Simulation summary

* rutile-type silicon(IV) oxide, neutral silicon vacancy (VSi), 24-site supercell: PBE (remark: doubtful: the moment doesn't fit the electron count, so bands are partly filled on this k-mesh) calculated widest gap near the Fermi level 5.469 eV, calculated gap between filled and empty levels 0.000 eV; vs observed: undoped SiO2 (P42/mnm): optical gap 8.75 eV (single crystal, 290 K, optical absorption threshold)
* molybdenum sulfoselenide in C2/m, free-standing 2D crystal, 2 monolayers: r²SCAN+D3(BJ) ionization energy 5.4 eV
* FeCoNi2B2 in Fmm2: SevenNet-0 (machine-learned potential) formation energy -0.3 eV/atom
* VN in P63/mmc, (10-10) surface, 7.1 Å film: RPBE density of states within about 0.2 eV of the Fermi level 0.722 states/eV per atom
* AgBP2S6 in C2, sheet, 3 layers: r²SCAN+rVV10 cleavage energy 0.2 J/m2
* altaite (lead monotelluride), (001) slab, film thickness 9.6 Å: PBEsol electron affinity 3.8 eV; vs observed: PbTe (Fm-3m): electron affinity 4.6 eV (photoemission)
* HfNbS4 in P2/m, sheet, 2 layers: PBE+D3(BJ) cleavage energy 0.5 J/m2
* ordered Mg0.625Zn0.375O in P-1, neutral magnesium antisite on the zinc site (MgZn) (site 1 of 2), 32-site supercell, all Δμ = 0 relative to the elemental phases: SevenNet-0 (machine-learned potential) formation energy -2.8 eV
* WMoSTe3 in P3m1, neutral molybdenum vacancy (VMo), 24-site supercell: r²SCAN+rVV10 (remark: doubtful) net spin moment of the cell 0.375 μB, largest spin moment on one atom 0.067 μB
* ordered Sc0.5In0.5N in R-3m: MACE-MPA-0 (machine-learned potential) volume 12 Å³/atom
* ordered Cd0.4Zn0.6S in Cm, neutral zinc vacancy (VZn) (site 2 of 3), 30-site supercell, all Δμ = 0 relative to the elemental phases: PBE formation energy 4.1 eV
* TiTaAl2 in Cmmm: r2SCAN density of states within about 0.4 eV of the Fermi level 0.558 states/eV per atom